DFT results

RbMg3ZnPAs2 (Pmm2) was studied in vdW-DF3-opt1, where its E_form equals -0.6 eV atom⁻¹.

Within DFT (r2SCAN), K2H6GeO6 (R-3) is found to have a mass density of 2.887 g/cm^3, a ⟨dNN⟩ of 1.256 Å, a lattice parameter along the a axis of 6.390 Å, a unit-cell edge length c of 12.34 Å and an average of the 6 shortest interatomic distances from the Ge site of 1.909 Å.

cadmium iodide (CdI2) (R-3m) was studied in AFQMC, where its cohesive energy Ec equals 2.019 eV atom⁻¹. As measured, CdI2 (phase not stated) has a cohesive energy of 1.82 eV per atom (heats of formation).

FeGa2Si (P63/mmc) (biaxial ε∥ = -2.4%, (0001) plane) was studied in PET-OMat-S (machine-learned potential), where its V/N equals 13 Å^3/atom.

Within DFT (PBEsol), Cu2ZnGeSeS2Te (Cm) is found to have an E_form of -0.3 eV atom⁻¹.

NaSr2InBr6 (R3) was studied in MACE-MPA-0 (machine-learned potential), where its E_form equals -1.9 eV atom⁻¹.

Within r2SCAN+rVV10, GeSSe (P21/m) is found to have a mass density of 4.735 g/cm^3, a ⟨dNN⟩ of 2.444 Å, a lattice parameter along the a axis of 6.055 Å, a unit-cell parameter b of 3.511 Å, a unit-cell edge length c of 6.060 Å and an angle β between the conventional lattice vectors a and c of 90.68 °. Experiment gives GeSSe (α) a density of 4 g/cm³.

Mn2RhB2 (Cmmm) was studied in optB88-vdW, where its DOS near EF (about ±0.2 eV) equals 0.700 states/eV per atom, its spin polarisation near the Fermi level equals -12.24 % and its highest spin magnetic moment among all atomic sites equals 2.526 μB.

Within hybrid DFT (HSE06), LaRu2SiAs (I4mm) (biaxial ε∥ = -1%, (001) plane) (remark: without LO-TO splitting) is found to have a highest optical phonon frequency at Γ of 389 cm-1.

BaRaCaTeO6 (F-43m) was studied in DFT (r2SCAN), where its V/N equals 15 Å^3/atom.

tetragonal barium peroxide was studied in DFT (PBEsol) (remark: without LO-TO splitting), where its highest optical phonon frequency at Γ equals 917 cm-1. When it is measured, the highest zone-centre phonon is 843 cm⁻¹ (powder, Raman).

Ti4InAlC2 (P-6m2) was studied in DFT (r2SCAN), where its lattice parameter along the a axis equals 3.094 Å, its unit-cell edge length c equals 13.92 Å, its mass density equals 5.138 g/cm^3 and its ⟨dNN⟩ equals 2.321 Å.